DFT results

## Ga3B2NP4 (R3m)
DFT-HSE06 results
calculated E_gap: 0.47 eV

## thortveitite-type In2Ge2O7 (C2/m)
DFT-PBEsol results
calculated E_gap: 1.99 eV
experiment: band gap = 4.43 eV

## 4H-ZnS (P63mc), +1.5% biaxial strain in the (0001) plane
r2SCANh results
calculated E_gap: 3.39 eV
experiment: unstrained ZnS (4H, P63mc): band gap = 3.85 eV

## Al3WN4 (P-6m2), in the WMo3N4 lattice
MS2 results
calculated E_gap: 0.00 eV

## TiSiC2 (R3m), +3.6% uniaxial strain along [0001]
DFT-r2SCAN results
calculated E_gap: 1.37 eV

## SbTe (P-3m1)
DFT-HSE06 results
remark: doubtful: the step to a band edge, which was taken from another method's bands, may not hold here
calculated E_gap: 0.00 eV

## Al2SeS, two-dimensional structure, ε_biax = -2% in plane
HSE06@PBE results
calculated E_gap: 2.87 eV

## rutile MgF2 (P42/mnm)
GW (G₀W₀@PBE) results
calculated E_gap: 11.14 eV
experiment: band gap = 12.4 eV (reflectance)